{"formula": "Mo4AlS8", "sg": "I-4m2, tetragonal", "case": "(001) face, 14.5 Å film", "xc": "PBEsol", "E_vac − EF [eV]": 5.04}
{"formula": "Pd7Te", "sg": "Fm-3m, cubic", "case": "platinum substituting for palladium (Pt_Pd) (next to 10 Pd and 2 Te), 3.57% Pt", "xc": "PBEsol", "density of states within about 0.4 eV of the Fermi energy [states/eV per atom]": 1.197}
{"formula": "Ti3AuAl2", "sg": "P4/mmm, tetragonal", "xc": "r2SCAN+SOC", "computed Eg [eV]": 0.00}
{"formula": "BaAuZnIn", "sg": "R3m, rhombohedral", "case": "cadmium substituting for indium (Cd_In), 1 in 8", "xc": "r2SCAN+SOC", "remark": "doubtful: it includes the strain energy of another functional's geometry", "substitution energy [eV]": 0.23}
{"formula": "BaMgBiF", "sg": "P4/nmm, tetragonal", "case": "(100) face, 7.0 Å film", "xc": "r²SCAN", "ionization potential [eV]": 3.34}
{"formula": "La3YNi4O10", "sg": "Pm", "xc": "r²SCAN", "E_f [eV per atom]": -2.54}
{"formula": "BaMgBiH", "sg": "P4/nmm", "case": "(100) surface, 9.4 Å film", "xc": "HSEsol", "remark": "doubtful: it includes the strain energy of another functional's geometry", "specific surface energy [J m⁻²]": 0.63}
{"formula": "CdI2", "sg": "P-3m1, trigonal", "case": "sheet, 1 layer", "xc": "LDA", "computed lowest direct band-gap energy E_dir [eV]": 2.647, "experiment": "CdI2 (P63mc): smallest direct gap = 3.8 eV (at an unstated temperature, by optical reflectivity, on a single crystal)"}
{"formula": "Co2Cu2Al", "sg": "I4/mmm, tetragonal", "case": "(001) face, 14.2 Å film", "xc": "PBEsol", "net magnetization [μ_B/atom]": 0.27}
{"formula": "NaYTl2Cl6", "sg": "R-3, rhombohedral", "case": "neutral yttrium vacancy (V_Y), 40-atom cell", "xc": "r²SCAN", "total spin moment ms of the cell [Bohr magnetons]": 1, "largest on-site spin moment [Bohr magnetons]": 0.274}
{"formula": "MnFeRh4Al2", "sg": "P4/mmm", "case": "Mg substituting for Mn, 1 in 4", "xc": "PBEsol", "density of states within about 0.4 eV of the Fermi energy [states/eV per atom]": 0.480, "DOS spin polarization near EF [%]": -16.33, "total spin moment ms of the cell [Bohr magnetons]": 30.82, "largest on-site spin moment [Bohr magnetons]": 3.598}
{"formula": "ordered W0.25Mo0.75SSe0.5Te0.5", "sg": "P3m1, trigonal", "case": "neutral molybdenum vacancy (V_Mo) (next to 6 Te), 36-atom cell, from the pure elements", "xc": "LDA", "remark": "doubtful: it includes the strain energy of another functional's geometry", "E_f [eV]": 2.44}